GGA-PBEsol gives a neutral missing P atom in FePI (Pmn2_1, #31) (24-atom supercell, referenced to the pure elements) a formation enthalpy of 2.87 eV. RPBE predicts that a (11-20) film of AgAl3 (about 10 Å thick, with Mg for the outermost Ag) has a computed electronic band gap of 0.00 eV. DFT-LDA predicts that a two-dimensional crystal of 4H-NbSe2 (4L) has a work function Φ of 5.91 eV. When NbSe2 (P63/mmc) is measured, the work function is 5.9 eV. MACE-MPA-0 (machine-learned potential) predicts that NaInS2 (R-3m, #166) has a cell volume per atom of 21.5 Å³/atom. In the lab, it shows a volume of 20.76 Å³/atom (diffraction). GGA-PBEsol predicts that ScAlPb4Nb2O12 (Amm2, #38) (remark: doubtful) has a hole effective mass (harmonic mean over directions) of 0.513 m_0. PET-OMAD-S (machine-learned potential) gives the (010) facet of TiWSi4 (Amm2, #38) (slab thickness = 10.0 Å) a surface energy γ of 2.04 J/m^2. r²SCAN predicts that the (001) surface of MoOSe (P213) (11.1 Å film) (remark: doubtful: the cells may differ in a second way, such as a distortion that only some of them made, so their differences needn't come from the stated change) has a CBM depth below vacuum of 4.99 eV. GGA-PBE gives substitutional Zn on the Al site (site 1 of 3) in ordered Ga0.5Al1.5O3 (R3, #146) (1 of 12 replaced) (remark: doubtful: it includes the strain energy of another functional's geometry) a substitution energy of 6.02 eV. GGA-PBEsol predicts that W5Mo2 (C2/m, #12) has a cell volume per atom of 15.6 Å³/atom. PET-OMat-S (machine-learned potential) gives ordered Cd0.5Zn0.5S0.75Se0.25 (Pm, #6) a ΔEf of -0.69 eV per atom. GGA-PBEsol gives the (001) facet of Mg2Ag (I4/mmm, #139) (slab thickness = 10.1 Å) an average nearest-neighbor distance of 2.812 Å, an extent of the slab's atomic coordinates along the surface normal of 8.334 Å and a shortest interatomic distance of 2.798 Å. DFT-LDA gives the (100) surface of matlockite-type BaFCl (P4/nmm) (6.6 Å film) a valence band maximum below the vacuum level of 6.22 eV. GGA-PBEsol predicts that neutral In on the Al site (site 2 of 4) in InGaAl4N6 (Cm, #8) (36 atoms/cell) has an average outward displacement of the defect's nearest neighbors of 0.197 Å and a largest displacement magnitude among host-lattice atoms of 0.211 Å. DFT-LDA gives InGeSbTe4 (R3m, #160) a cell volume per atom of 28.6 Å³/atom. HSEsol predicts that the (100) surface of θ-Al2O3 (C2/m) (17.4 Å film) has a computed electronic band gap of 5.95 eV. Experimentally, bulk Al2O3 (θ, C2/m) has a band gap of 7.4 eV. HSE06@PBE gives the (10-10) surface of wurtzite SiGe (P63mc) (10.1 Å film, hydrogen-capped) (remark: doubtful: differences from other cells or methods may come from unequal k-meshes, smearings or other settings) a computed electronic band gap of 1.47 eV. Experimentally, Si0.5Ge0.5 (alloy, amorphous) has an optical gap of 1.43 eV (film, hydrogenated a-Si,Ge:H, about 50 at.% Ge, magnetron sputtered, Tauc plot).